Computed values

Fe5NiO8 (No. 216) by WC (remark: doubtful: it includes the strain energy of another functional's geometry) → E_f -1.18 eV per atom
In2PAs (F-43m) by PET-OMAD-S (machine-learned potential) → E_f -0.19 eV per atom
ordered Zr0.5Ti0.5Ge (No. 123) by PBE → E_f -0.57 eV per atom
TiCoGe (No. 189) by PBE (remark: doubtful: it includes the strain energy of another functional's geometry) → E_f -0.53 eV per atom
Nb3TiO8 (No. 65) by PBEsol → E_f -2.72 eV per atom
Ge2ZrHfO6 (Amm2) by SCAN (remark: doubtful: it includes the strain energy of another functional's geometry) → E_f -2.60 eV per atom
SrCaPb2Se6 (No. 121) by PBEsol → E_f -0.77 eV per atom
Ba2ScTaO6 (No. 123) by LDA → E_f -3.52 eV per atom
Ti5NiGe3Si3 (No. 44) by SevenNet-l3i5 (machine-learned potential) (remark: doubtful: it relaxed to a cell whose proportions differ from the given one's by over 8%) → E_f -0.48 eV per atom
CdSO4 (No. 63) by r2SCAN → E_f -1.56 eV per atom [expt.: CdSO4 (Pmn21): formation enthalpy -933.4 kJ/mol (single crystal, 298 K)]
Cu2Ga2SSe3, two-dimensional crystal by PBE → E_f -0.27 eV per atom
ordered MoSe1.25Te0.75 (No. 156) by PBE+D3(BJ) → E_f -0.51 eV per atom
AgAlSSe (No. 160) by r2SCAN → E_f -0.67 eV per atom
ordered PtGe0.5Si0.5 (No. 123) by PBE → E_f -0.23 eV per atom
Mn5Au4Si6 (No. 71) by PBE → E_f -0.01 eV per atom
AgLaF4 (No. 187) by PBE+D3(BJ) → E_f -3.21 eV per atom
Ba3TaTi2O9 (No. 65) by PBEsol → E_f -3.18 eV per atom
ordered Cd0.25Mg0.75O (No. 8) by PBEsol → E_f -2.27 eV per atom
ZnGeAl (P4mm) by LDA → E_f 0.18 eV per atom
tetragonal ThAs2 by MACE-MPA-0 (machine-learned potential) → E_f -1.04 eV per atom
Ti2VCN2 (No. 44) by PBE → E_f -1.42 eV per atom
CsRbCuInCl6 (No. 216) by LDA → E_f -1.78 eV per atom
GeSi2O6 (No. 5) by rSCAN (remark: doubtful: it includes the strain energy of another functional's geometry) → E_f -2.53 eV per atom
NbMnCoTl (No. 216) by PBEsol (remark: not the ground state) → E_f 0.29 eV per atom
CuNi2P2O8 (No. 14) by PBE+U → E_f -2.05 eV per atom
TiMoN2 (No. 156) by PBE → E_f -0.96 eV per atom
ordered Zr0.5Ti0.5O2 (No. 164) by PBE+D3(BJ) → E_f -2.99 eV per atom [expt.: ZrTiO4 (alloy, Pbcn): formation enthalpy -2024 kJ/mol (298 K, oxide-melt solution calorimetry)]
Cs2PdAuF6 (No. 225) by TPSS (remark: doubtful: it includes the strain energy of another functional's geometry) → E_f -1.73 eV per atom
eta-MgZn2 (P63/mmc) by PBEsol → E_f -0.14 eV per atom [expt.: formation enthalpy -0.113 eV/atom (298 K, tin solution calorimetry)]
TaNbW2Si8 (Cmmm), Cmmm order with 50% unlike pairs by PET-OMAD-S (machine-learned potential) → E_f -0.48 eV per atom
ordered Nb0.5Ta0.5W (No. 99) by WC (remark: doubtful: it includes the strain energy of another functional's geometry) → E_f -0.07 eV per atom
ordered Ge0.5Si0.5S2 (No. 82) by LDA → E_f -0.58 eV per atom